Calculated properties

PET-OMAD-S (machine-learned potential) run on Zr₂NbO₆ (space group P3̄m1, #164), biaxial ε∥ = +3%, (0001) plane finished: volume = 11 Å³/atom
PET-OMat-S (machine-learned potential) run on spinel MgSc₂Se₄ (space group Fd3̄m, #227) finished: volume = 25 Å³/atom
MACE-MPA-0 (machine-learned potential) run on Ga2NAs (space group R3m), +0.75% uniaxial strain along [1-100] finished: volume = 17 Å³/atom
PBEsol+D3 run on gamma-InSe (space group R3m), at 3 GPa finished: volume = 26 Å³/atom
GGA-PBE run on MgZnF4 (space group I41/amd), at 7.5 GPa finished: volume = 10 Å³/atom
MACE-MPA-0 (machine-learned potential) run on Ga₂SiO₅ (space group Pnma, #62), biaxial ε∥ = -2%, (010) plane finished: volume = 11 Å³/atom
MACE-MPA-0 (machine-learned potential) run on HfGeO₄ (space group P4̄m2, #115) finished: volume = 11 Å³/atom; vs experimental value: HfGeO4 (I41/a): volume = 10.34 Å³/atom (diffraction)
GGA-PBEsol run on ScBiO₂Te (space group I4mm, #107) finished: volume = 18 Å³/atom
GGA-PBE run on CdHgZnTe₃ (space group P3m1, #156), uniaxial strain ε = -0.8% along [112̄0] finished: volume = 34 Å³/atom
PET-OMat-S (machine-learned potential) run on VTiCoSi₂ (space group I4̄m2, #119) finished: volume = 14 Å³/atom
GGA-PBEsol run on GeSiO₄ (space group P321, #150), uniaxial strain ε = +1% along [0001] finished: volume = 17 Å³/atom
GGA-PBE run on TaNbN₂ (space group P6̄, #174), uniaxial strain ε = +2% along [0001] finished: volume = 12 Å³/atom